Formula, Symmetry, Method, Remark, Highest-frequency Γ mode without LO–TO splitting [cm-1], expt.
MgMnO5Si, P-1, r2SCAN+U, without LO-TO splitting, 971, -
orthorhombic Br3CsPb, -, r2SCAN+rVV10, without LO-TO splitting, 151, -
AlCa2MoO6, P2_1/c, r2SCAN+U, without LO-TO splitting, 826, -
SrFeF6, R-3m, r2SCAN+U, has imaginary modes; without LO-TO splitting, 557, -
LaNiO4, P-1, r2SCAN+U, without LO-TO splitting, 877, -
CuMgRhO4, Imma, DFT (r2SCAN), without LO-TO splitting, 643, -
BeHgS2, Cm, DFT (r2SCAN), without LO-TO splitting, 547, -
Al8Fe4Sc, I4/mmm, DFT (r2SCAN), without LO-TO splitting, 414, -
MgRhF5, C2/c, DFT (r2SCAN), has imaginary modes; without LO-TO splitting, 597, -
Fe14O15, P-1, r2SCAN+U, without LO-TO splitting, 541, -
AgAsF6, Fm-3m, DFT (r2SCAN), has imaginary modes; without LO-TO splitting, 661, -
Ho2O7Ru2 pyrochlore, -, PBEsol+U, without LO-TO splitting, 720, -
AlBi2BrCl4Se2, P-1, r2SCAN+rVV10, without LO-TO splitting, 512, -
Ag2CaSe4Sn, I222, r2SCAN+rVV10, without LO-TO splitting, 244, -
ordered AlSb0.75As0.25, P-43m, r2SCAN+rVV10, without LO-TO splitting, 359, -
AlB2-type B2Sc, P6/mmm, DFT (r2SCAN), without LO-TO splitting, 760, -
In3Mg2S8Ti, R-3m, DFT (r2SCAN), without LO-TO splitting, 357, -
F6PdV, P-1, r2SCAN+U, without LO-TO splitting, 600, -
CsF6NaTi, Pbcm, DFT (r2SCAN), without LO-TO splitting, 628, -
ordered W0.25Mo0.75TeSe, P3m1, r2SCAN+rVV10, without LO-TO splitting, 342, -
GeP2S6, R3, r2SCAN+rVV10, without LO-TO splitting, 560, -
Ag4FeF8, C2/m, r2SCAN+U, has imaginary modes; without LO-TO splitting, 485, -
AsF6K, R-3m, DFT (r2SCAN), has imaginary modes; without LO-TO splitting, 679, "AsF6K (R-3): highest zone-centre phonon = 703 cm⁻¹ (powder, infrared absorption)"
La2CuAlS5, Cmc21, DFT (r2SCAN), without LO-TO splitting, 434, -